1. ordered ZnS$_{0.6}$Se$_{0.2}$Te$_{0.2}$(100) slab [Imm2], 6.0 Å thick film: DFT (PBE) calculated band gap E$_g$ 1.4 eV
2. 1T'-tantalum ditelluride [C2/m]: PBE+D3(BJ) density of states within about 0.4 eV of the Fermi energy 0.377 states/eV per atom
3. Pt2GeSi [Pmn21], (100) surface, 3.6 Å film: DFT (PBEsol) mean nearest-neighbour (NN) spacing 2.437 Å, height difference between the highest and lowest nuclei in the film 2.974 Å, shortest nearest-neighbor distance 2.401 Å
4. HgSiCSe, neutral Si on the Se site in a sheet, supercell of 36 atoms at an in-plane biaxial strain of +1.5%: revPBE+D3(BJ) density of states within about 0.4 eV of the Fermi energy 0.289 states/eV per atom
5. Sc2Ge2Te5 [P-3m1], neutral Te vacancy (next to 3 Sc), 36-atom cell, from the pure elements: SevenNet-0 (machine-learned potential) (remark: doubtful: it includes the strain energy of another functional's geometry) energy of formation 2.1 eV
6. cubic indium(III) nitride: HSE06 hybrid DFT calculated largest spacing between adjacent energy levels near the Fermi level 0.488 eV, calculated E$_{LUMO}$ − E$_{HOMO}$ 0.488 eV [experimental value: band gap = 0.61 eV (zincblende, direct)]
7. CsRbSnBr4Cl2 [I-4m2]: DFT (PBE) (remark: doubtful) hole effective mass (harmonic mean over directions) 1.281 m0
8. Hf3Zr2N5 [R-3m], neutral Zr vacancy, 30-atom cell, from the pure elements: DFT (PBEsol) (remark: doubtful) energy of formation 3.3 eV
9. ScGaZnO4 [R3m], (11-20) surface, 8.2 Å film: HSE03 calculated band gap E$_g$ 3.9 eV
10. CdAl2S4 [I41/amd], Bi substituting for Cd, 1 in 4: r2SCAN+D3(BJ) (remark: doubtful: it includes the strain energy of another functional's geometry) substitutional energy 3.4 eV
11. sphalerite (zinc(II) sulfide): rSCAN mean atomic volume 19 Å3/atom [experimental value: volume = 19.84 Å³/atom (diffraction)]
12. zirconium diarsenide(001) slab [Pnma], 18.0 Å thick film: DFT (PBEsol) calculated band gap E$_g$ 0.0 eV